Simulation summary

formula & space group & lab value & method & remark & net magnetic moment μ [μB per atom] \\
\hline
Li4CaCdO4 & P-3m1 & - & r2SCAN+rVV10 & - & 0.00 \\
BaSrI4 & P2/m & - & HSEsol & - & 0.00 \\
CsRbAgAu & F-43m, no. 216 & - & r²SCAN & - & 0.00 \\
GaAlS$_{3}$ & Cc, no. 9 & - & r2SCANh & - & 0.00 \\
Ta$_{2}$Se & P4/nmm, no. 129 & - & rev-vdW-DF2 & - & 0.00 \\
NbFeCoZn & F-43m & - & r²SCAN & - & 0.00 \\
CeRh$_{3}$Ga$_{2}$ & P6/mmm, no. 191 & - & GGA-PBE & - & 0.00 \\
CsYHgF$_{6}$ & Pmmm, no. 47 & - & r²SCAN & - & 0.00 \\
tetragonal LuVH₄ & P4/mmm, tetragonal & - & r²SCAN & - & 0.30 \\
MnSn(BO3)2 & R-3 & saturation moment per atom = 0.502 μB (powder, in a saturating field, 1.8 K, saturation magnetization in fields up to 14 T) & PBE+U & - & 0.00 \\
KAgO$_{2}$ & Cmcm, no. 63 & - & GGA-PBE & - & 0.00 \\
Ba$_{4}$CuRuO$_{8}$ & C2/m, no. 12 & - & r²SCAN & - & 0.00 \\
UNiSb$_{2}$ & P4/nmm, no. 129 & - & r²SCAN & - & 0.00 \\
Fe$_{4}$Mo$_{7}$N$_{12}$ & P1, no. 1 & - & r²SCAN & the magnetic order is undecided & 0.43 \\
V$_{7}$O$_{15}$ & P-1, no. 2 & - & r2SCAN+U & the magnetic order is undecided & 0.14 \\
rhombohedral CeCo₂Ni & R-3m, rhombohedral & - & r²SCAN & - & 0.00 \\
K6CrSbTe3 & P63mc & - & r2SCANh & - & 0.27 \\
Ba$_{2}$AgSbO$_{6}$ & Fm-3m, no. 225 & - & r²SCAN & the magnetic order is undecided & 0.00 \\
KCdI3 & Pnma & - & r²SCAN & - & 0.00 \\
LiSnS$_{2}$ & R-3m, no. 166 & - & GGA-PBE & - & 0.00 \\
Cs$_{2}$TiAl$_{2}$As$_{4}$ & P4$_{2}$/mcm, no. 132 & - & r2SCAN+rVV10 & - & 0.00 \\
SrCa$_{2}$SnS$_{4}$ & P4/mmm, no. 123 & - & r²SCAN & - & 0.00 \\
Ti2N2S & P-3m1 & - & r²SCAN & - & 0.00 \\
lithium orthophosphate (Li$_{3}$PO$_{4}$) & I-42m, no. 121 & - & r²SCAN & - & 0.00 \\
BaLaCuTe$_{3}$ & Cmcm, no. 63 & - & GGA-PBE & - & 0.00 \\
MnCr2V3O6(OH)6 & P1 & - & r²SCAN & - & 0.00 \\
Hg3Ni2Te2F6 & P-3m1 & - & r²SCAN & - & 0.31 \\
YMgPt$_{2}$ & P6$_{3}$/mmc, no. 194 & - & r²SCAN & - & 0.00 \\
Ta2CuBe3 & R-3m & - & r²SCAN & - & 0.09 \\
Fe$_{2}$ReO$_{6}$ & P4$_{2}$/mnm, no. 136 & - & r2SCAN+rVV10 & - & 0.00 \\
LiFe(AsO$_{4}$)(OH) & P-1, no. 2 & - & r2SCAN+rVV10 & - & 0.00 \\
Lu$_{2}$MnO$_{2}$I$_{4}$ & P-4m2, no. 115 & - & r2SCAN+rVV10 & - & 0.00 \\